Crystal, Symmetry, Case, Theory, Volume [Å³ per atom], experiment
Pb3S2Se, I4/mmm, (001)-plane biaxial strain: +0.5%, PBEsol, 26.9, -
CaNiSi2O6, C2/c, +2% strain applied along the [001] axis, rigid-ion Morse (force field), 11.3, unstrained CaNiSi2O6 (C2/c): volume = 10.89 Å³/atom (diffraction)